Simulation summary

a Si dangling bond (backed by three C) near the interface of Al2O3 on 4H-SiC(0001), 0.9 Å into the 4H-SiC from interface 1, the Si face, (0001), of 4H-SiC against Al2O3
functional: HSE06 hybrid DFT
remark: one site in one model; this method failed its lab check
effective correlation energy U (charge 0): 0.90 eV

amorphous SiO2 with 4.1 OH per nm², band of the Si-O stretch of OH bonded to Si (mixed with the motion of the slab's own bonds; Si-O stretch of O bonded to Hf and Si; one mode per cell) at the reacting site before the step O-H* + (O)2HfCl2* → (O)3HfCl* + HCl (earlier: HfCl4 binds at O-H and loses Cl as HCl, then the grafted group loses Cl as HCl to another O-H), 1.5 nm² cell
functional: rev-vdW-DF2
remark: such values missed their lab check in r2SCAN+rVV10; one small patch, and a learned potential made the glass
harmonic wavenumber: 976 cm-1

gas-phase reaction HfEt → Hf + Et
functional: a collision-limit estimate on r2SCAN-D4//PBE0-D3(BJ)
remark: not checked against measurements; spin-orbit coupling is treated only roughly
log10 of an upper bound on the high-pressure rate constant in s⁻¹ (200 °C): -7.8
log10 of an upper bound on the high-pressure rate constant in s⁻¹ (300 °C): -3.6
log10 of an upper bound on the high-pressure rate constant in s⁻¹ (400 °C): -0.7

Ta (Im$\bar{3}$m), unsupported (100) film with a thickness of 2.98 nm, made, 18 monolayers
functional: RPBE on rescaled r2SCAN geometries
density of states at the Fermi level: 1.13 states/(eV atom)

the gas-phase ligand exchange MoBr4 + AlCl3 → MoBr3Cl + AlBrCl2
functional: collision-limit rate theory on PBE0-D3(BJ)//ωB97X-D3(BJ)
remark: not checked against measurements; no saddle was found, and the real rate may be far lower
log10 of an upper bound on the rate constant in cm³ molecule⁻¹ s⁻¹ (100 °C, high-pressure limit): -9.9
log10 of an upper bound on the rate constant in cm³ molecule⁻¹ s⁻¹ (200 °C, high-pressure limit): -9.8
log10 of an upper bound on the rate constant in cm³ molecule⁻¹ s⁻¹ (300 °C, high-pressure limit): -9.7
log10 of an upper bound on the rate constant in cm³ molecule⁻¹ s⁻¹ (400 °C, high-pressure limit): -9.6

non-crystalline In–Ga–Zn oxide with [In]:[Ga]:[Zn] = 1:1:4, O atom (bonded to 1 Ga and 2 Zn; 3.50 Å from the defect) at an O vacancy (charge +2; the missing O was bonded to 1 In and 3 Zn; nearest metals Zn at 1.9 Å, Zn at 2.1 Å, In at 2.2 Å, Zn at 2.5 Å and Zn at 3.6 Å)
functional: r2SCAN meta-GGA
remark: not checked against measurements; a learned potential made the glass; without the cell's charged background, about 0.2 eV higher per unit of positive charge; with the core hole its sign may differ
initial-state O 1s binding-energy shift (relative to its element's mean in the defect-free film): -0.36 eV
initial-state O 1s binding-energy shift (relative to the same atom without the defect): 0.17 eV

clean Si(001)-2×1 with −3.0% in-plane biaxial strain, reaction Ge2H6(g) → GeH3* + GeH3* (dissociative adsorption; the two halves go to facing atoms of two dimer rows) at whichever two nearby dimer atoms give the lowest path (bare Si and bare Si), 2.22 nm² supercell
functional: transition-state theory on HSE06-D3(BJ)//r2SCAN+rVV10
remark: r2SCAN+rVV10 missed its lab check on barriers; a state with two lone dangling bonds may have a lower, spin-polarized form
log10 of the rate of crossing the barrier in s⁻¹ (from the gas at 1 Torr, per free site, 400 °C): 3.3
log10 of the rate of crossing the barrier in s⁻¹ (from the gas at 1 Torr, per free site, 600 °C): 3.0
log10 of the rate of crossing the barrier in s⁻¹ (from the gas at 1 Torr, per free site, 800 °C): 2.9
log10 of the rate of crossing the barrier in s⁻¹ (from the gas at 1 Torr, per free site, 1000 °C): 2.8
log10 of the rate constant of crossing the barrier in s⁻¹ (from the adsorbed state, 400 °C): 7.8
log10 of the rate constant of crossing the barrier in s⁻¹ (from the adsorbed state, 600 °C): 8.9

the reaction SiH3N(CH3)2* → N(CH3)2* + SiH3* on Si-terminated C54-TiSi2(111)
functional: RPBE//rev-vdW-DF2
remark: only an estimate, as no saddle converged
activation barrier from the adsorbed reactant: 0.34 eV
energy of the transition state relative to the gas-phase reactant: 0.33 eV

Al3Sc (Pm-3m), Cr on Al's site
functional: optB86b-vdW on r2SCAN geometries
magnetic moment of Cr: 3.00 μB

non-crystalline In–Ga–Zn oxide with [In]:[Ga]:[Zn] = 1:1:2, defect-free, melt-quenched sample 6
functional: HSE06 ΔSCF on r2SCAN geometries
remark: such values missed their lab check; a learned potential made the glass
change in the mean binding-energy difference O 1s less In 3d (relative to crystalline In2O3): 0.06 eV
change in the mean binding-energy difference O 1s less Ga 2p (relative to crystalline β-Ga2O3): -0.34 eV
change in the mean binding-energy difference O 1s less Zn 2p (relative to crystalline ZnO): -0.36 eV

Ir$_3$Li (Imm2), a < c < b
functional: r2SCAN meta-GGA
lattice constant a: 2.676 Å
lattice constant b: 8.704 Å
lattice constant c: 4.671 Å
expt.: a = 2.673, b = 8.695, c = 4.67 Å (diffraction, on the paper's own axes)

the reaction Pt(MeCp)(CH3)3(g) + 1/2 Si2H6(g) → PtSi(s) + cyclo[C(CH2)CHCHCHCH](g) + 3/2 C2H4(g) + 7/2 H2(g)
functional: optB88-vdW//rev-vdW-DF2
remark: this method missed its lab check, putting depositions too far uphill
electronic reaction energy: 0.08 eV
reaction free energy with each gas at 1 bar (200 °C): -3.06 eV
reaction free energy with each gas at 1 bar (300 °C): -3.60 eV
reaction free energy with each gas at 1 bar (400 °C): -4.14 eV

MoF$_6$ adsorbed on chlorinated rutile TiO$_2$(110) with 2.6 terminal and 2.6 bridging Cl per nm², non-dissociative adsorption, θ = 0.87 nm⁻²
functional: r2SCAN+rVV10
deformation energy of the surface: 0.08 eV
deformation energy of the adsorbate: 0.11 eV
interaction energy of the deformed adsorbate and surface: -1.05 eV
nonlocal dispersion term of the adsorption energy: -0.45 eV

a-InGaZnO$_4$ (low density, 5.24 g/cc), Ga atom (bonded to 4 O at 1.82 to 1.86 Å), defect-free, melt-quenched sample 7
functional: r2SCAN meta-GGA
remark: such values missed their lab check; a learned potential made the glass
quadrupole coupling C_Q of ⁷¹Ga: -13.8 MHz
field-gradient asymmetry η: 0.64

MoOI$_3$ surface species on an MoSi$_2$(112) slab (tetragonal, Si-terminated)
functional: rev-vdW-DF2
remark: some starts fell apart, so it may be short-lived
Mo-O bond length within the adsorbate: 2.38 Å

GeCl$_4$(ads) on bare α-phase Al$_2$O$_3$(0001), coverage 0.73 per nm², reacted: split into GeCl3 (on Al and O) and Cl (on Al), 1 Ge-Cl bond opened
functional: RPBE-D3//r2SCAN+rVV10
remark: not checked against measurements; other products may be lower
reactive adsorption energy from the gas (negative if exothermic): -1.78 eV

the reaction SiH4* → SiH3* + H* on Mo(110) precovered with 2.9 (CH3)3CN per nm², 1.75 nm² cell
functional: r2SCAN+rVV10//rev-vdW-DF2
remark: not checked against measurements; it may split as it lands; an adsorbed state may be short-lived
reaction energy (each species adsorbed separately): -0.45 eV

SiH adsorbed on the Si-precovered (12.8 nm⁻²), Co/Si-terminated (100) surface of CoSi, supercell area of 1.17 nm²
functional: rev-vdW-DF2
remark: the surface itself rearranges; the layer rearranges into a higher form than its reference, and a lower one may exist
net Bader charge on the adsorbate: 0.06 e
work function change on adsorption: 0.05 eV
highest harmonic wavenumber of the adsorbate: 2100 cm-1

interstitial H in amorphous Ga-Zn oxide (Ga:Zn = 5:1), mean over samples, Fermi level at the conduction band minimum, against ½H2
functional: HISS
remark: a learned potential made the glass; not checked against measurements
formation energy at the most stable site (charge +1): -0.05 eV
formation energy at the most stable site (charge -1, counting only the hydride at -1): -0.16 eV

clean Ru(10$\bar{1}$0), (dimethylamino)trimethylsilane adsorbed, surface cell area 0.92 nm²
functional: r2SCAN+rVV10
remark: r2SCAN+rVV10's magnetism here may be an artefact
change in the cell's dipole moment on adsorption (positive if its positive end points outward): 0.80 e Å
change in work function on adsorption: -1.58 eV
zero-point correction to the adsorption energy: 0.00 eV
harmonic entropy of adsorption (250 °C, 1 bar): -209 J/(mol K)

the reaction Ti(C6H6)(NH2)* → Ti(NH2)* + C6H6* on N/Ti-terminated TiN(100)
functional: rev-vdW-DF2
Ti-C distance in the transition state (breaking bond): 3.14 Å
magnitude of the transition state's imaginary frequency (rigid slab): 55 cm-1
net Bader charge on the adsorbate in the transition state: 0.15 e
zero-point correction to the forward barrier: 0.00 eV

non-crystalline In–Ga–Zn oxide with [In]:[Ga]:[Zn] = 4:1:1, O atom (bonded to 3 In and 1 Zn; 2.69 Å from the defect) at an O vacancy holding two H (charge 0; as two H on metals; the missing O was bonded to 3 In and 1 Zn; nearest metals In at 2.1 Å, In at 2.1 Å, In at 2.1 Å, In at 3.3 Å and In at 3.8 Å)
functional: r2SCAN meta-GGA
remark: not checked against measurements; a learned potential made the glass; includes a lasting rearrangement of the glass; with the core hole its sign may differ
initial-state O 1s binding-energy shift (relative to its element's mean in the defect-free film): 0.36 eV
initial-state O 1s binding-energy shift (relative to the same atom without the defect): 0.54 eV

gaseous LuCl3, name: lutetium trichloride
functional: binary-encounter-Bethe (BEB) theory on Hartree-Fock orbitals with an ωB97M-V threshold
remark: not checked against measurements; Hartree-Fock's electronic state may differ from DFT's
total electron-impact ionization cross section at 100 eV: 12.3 Å²
total electron-impact ionization cross section at 200 eV: 9.87 Å²
total electron-impact ionization cross section at 500 eV: 6.04 Å²
total electron-impact ionization cross section at 1000 eV: 3.82 Å²

gas-phase reaction SbFCl2 → SbCl2 + F
functional: a collision-limit estimate on PBE0-D3(BJ)
remark: not checked against measurements
log10 of an upper bound on the high-pressure rate constant in s⁻¹ (200 °C): -31.5
log10 of an upper bound on the high-pressure rate constant in s⁻¹ (300 °C): -23.1
log10 of an upper bound on the high-pressure rate constant in s⁻¹ (400 °C): -17.2

Mg-doped wurtzite ZnO with Mg on 50% of cation sites, (0001) thin film under -1% biaxial strain, one quasirandom Zn$_{24}$Mg$_{24}$O$_{48}$ supercell, monodomain state
functional: DFT-LDA
remark: the same calculation in r2SCAN+rVV10 missed its lab check
piezoelectric constant d33,f of a clamped film (along its normal): 6.47 pm/V

amorphous In-Ga-Zn oxide (In:Ga:Zn = 1:3:6), O atom (bonded to 1 In, 1 Ga and 2 Zn; 2.93 Å from the defect) at an O vacancy holding one H (charge +1; as H on metal; the missing O was bonded to 1 In, 2 Ga and 1 Zn; nearest metals Ga at 1.8 Å, Zn at 1.9 Å, In at 2.6 Å, Ga at 2.9 Å and Ga at 3.3 Å)
functional: LAK on r2SCAN geometries
remark: such values missed their lab check; a learned potential made the glass; includes a lasting rearrangement of the glass
quadrupole coupling C_Q of ¹⁷O: 2.23 MHz

e + Co(NH$_2$) → Co+ + NH$_2$- + e (ion-pair production, gas phase)
functional: PBE0-D3(BJ)//ωB97X-D3(BJ)
remark: not checked against measurements
thermochemical threshold energy at 0 K: 9.79 eV

Fe + Nb system (two neutral atoms in free space), lowest-lying state found, measured from the free-atom dissociation limit
functional: scalar-relativistic ωB97M-V
remark: not checked against measurements
interaction energy (0.25 Å apart): 10829.3 eV
interaction energy (0.3 Å apart): 7075.5 eV
interaction energy (0.35 Å apart): 4711.7 eV
interaction energy (0.4 Å apart): 3281.1 eV
interaction energy (0.45 Å apart): 2349.4 eV
interaction energy (0.5 Å apart): 1714.3 eV

addition channel of the gas-phase OsO$_4$ + BH$_3$ reaction leading to OsH(O)$_3$(BH$_2$O)
functional: r2SCAN-D4//ωB97X-D3(BJ)
remark: not checked against measurements
reaction enthalpy at 298 K: -70.8 kJ/mol

gaseous CCl3O, name: trichloromethoxy radical
functional: PBE0-D3(BJ)//ωB97X-D3(BJ)
remark: this method's mean absolute error is over its lab check's limit
adiabatic electron affinity: 4.71 eV

tetragonal P42/nmc ZrO$_2$ with Ti substituting 6.25% of the cations, on a (111) polar-phase template at +2% epitaxial strain, in its own energetically favored orientation, one Zr$_{30}$Ti$_2$O$_{64}$ quasirandom configuration
functional: r2SCAN+rVV10
remark: this method missed its lab check; the tetragonal cell is distorted, and is tetragonal only on average
mean static permittivity (at fixed strain): 51.1
static permittivity normal to the film (at fixed strain, with its fourfold axis at about 55° to the film's normal): 32.8
lowest principal static permittivity (at fixed strain): 18.6
middle principal static permittivity (at fixed strain): 41.1
highest principal static permittivity (at fixed strain): 93.5

In-doped wurtzite GaN with In on 16.7% of cation sites, (0001) layer biaxially strained by +2%, one Ga$_{40}$In$_8$N$_{48}$ quasirandom cell, no configurational averaging
functional: r2SCAN+rVV10
density: 6.172 g/cm³
effective polar phonon frequency (perpendicular to c): 507 cm-1
effective polar phonon frequency (along c): 494 cm-1